Computed values

DFT (LDA) run on monoclinic benzene (C6H6) (space group P21/c), at 3 GPa finished: average volume per atom = 7.2 Å³ per atom; vs experiment: C6H6 (P21/c) at ambient pressure: volume = 8.31 Å³/atom (120 K, diffraction)
DFT (LDA) run on InAlTe2 (space group R-3m) finished: average volume per atom = 27.0 Å³ per atom